Computed values

PET-OMAD-S (machine-learned potential) gives a neutral Hg-on-Zn antisite in HgZnTe2 in P63mc (32-atom cell, from the pure elements) a defect formation energy of 0.5 eV. PBEsol predicts that a (010) slab of TaMo$_3$N$_4$ in C2/m (film 7.2 angstroms in thickness) has a surface energy of 2.8 J/m2. When HfS0.5Se1.5 (alloy, P-3m1) is measured, the band gap is 1.35 eV (300 K, optical absorption edge). r²SCAN gives ordered HfS$_{0.5}$Se$_{1.5}$ in C2/m a calculated band gap of 0.7 eV. PBE gives a (010) slab of WGeSi in Cmcm (film 12.1 angstroms in thickness) a density of states within about 0.2 eV of the Fermi level of 0.527 states/eV per atom. revPBE predicts that Sr$_4$AlGa$_3$Si$_4$H$_4$ in P3m1 (remark: doubtful: it includes the strain energy of another functional's geometry) has an energy of formation of -0.4 eV/atom. PBEsol predicts that ordered Al$_{0.8}$Ga$_{0.2}$N in R3m has a calculated widest gap near the Fermi level of 2.819 eV and a calculated gap between filled and empty levels of 2.819 eV. PBEsol gives BaSrLa$_2$Cu$_2$B$_2$O$_{10}$ in P4 a volume of 12 Å³/atom. PBE+D3(BJ) gives an atomically thin sheet of titanium(III) oxide chloride in Pmmn (1L) a mean distance to the nearest neighbour of 2.133 Å, a height between the outermost atoms of 5.020 Å, a lattice constant a of 3.214 Å and a lattice constant b of 3.987 Å. Measurements on CsAsF6 (R-3) find c = 8.05 Å (single crystal, single-crystal X-ray diffraction). r²SCAN gives caesium hexafluoroarsenate in R-3 a lattice constant c of 7.874 Å, a density of 4.011 g/cm³, a mean distance to the nearest neighbour of 1.916 Å and a shortest distance between two atoms of 1.747 Å. PBEsol gives a (11-20) slab of Sb$_2$InP$_3$ in P-6m2 (film 6.9 angstroms in thickness) a mean distance to the nearest neighbour of 2.501 Å, a distance between the film's outermost nuclei of 4.655 Å and a shortest distance between two atoms of 2.304 Å. PBE predicts that a neutral Y vacancy in YCo3B2 in P6/mmm (36-atom cell) has a mean outward shift of the defect site's first shell of neighbours of -0.019 Å and a largest shift of a host atom of 0.313 Å. LDA gives Mo$_4$SSe$_4$Te$_3$ in Pm a hole mass (harmonic mean over directions) of 1.334 m_e. r²SCAN predicts that Rb2Al2As2O7 in Imm2 has a mean electron mass of 1.13 m_e. PBE+D4 predicts that a (11-20) slab of ordered AlP$_{0.5}$As$_{0.5}$ in P3m1 (film 3.9 angstroms in thickness) has an ionization energy of 5.9 eV. PBE gives a (010) slab of Zr$_2$GaBi in Amm2 (film 5.9 angstroms in thickness) a calculated band gap of 0.0 eV. SevenNet-0 (machine-learned potential) gives a neutral oxygen vacancy defect ($\mathrm{Vac_{O}}$) in Ba$_2$ZrSnO$_6$ in Fm-3m (40-atom host supercell, chemical potentials taken from the elemental phases) a defect formation energy of 4.5 eV. optB88-vdW gives the (11-20) surface of In2GaP3 in P3m1 (10.1 Å film) an electron affinity of 4.1 eV. SevenNet-l3i5 (machine-learned potential) gives a neutral germanium vacancy defect ($\mathrm{Vac_{Ge}}$) in ordered Sn$_{0.5}$Ge$_{0.5}$O$_2$ in Cmmm (24-atom host supercell, chemical potentials taken from the elemental phases) a defect formation energy of 11.1 eV. r²SCAN gives Na2SnBi5 in I4/mmm (remark: doubtful: the cell and its end members may not have kept one structure) an energy of mixing from NaSn3 and NaBi3 in the Pm-3m structure of 2.237 meV/atom. PBE+D3(BJ) gives a sheet of ZrTiSe4 in P2/m (4 layers) a cleavage energy of 0.6 J/m2. PBE predicts that Li$_3$NbTeS$_3$ in R3m has an energy of formation of -1.1 eV/atom. HSE03 gives a sheet of SnGeSe3S a calculated band gap of 0.7 eV. HSE06 predicts that In$_3$GaAl$_2$P$_6$ in P-4m2 has a calculated widest gap near the Fermi level of 2.093 eV and a calculated gap between filled and empty levels of 2.093 eV. PBEsol predicts that a (111) slab of L12 Au$_3$Cu (film 9.2 angstroms in thickness) has a surface energy of 1.1 J/m2.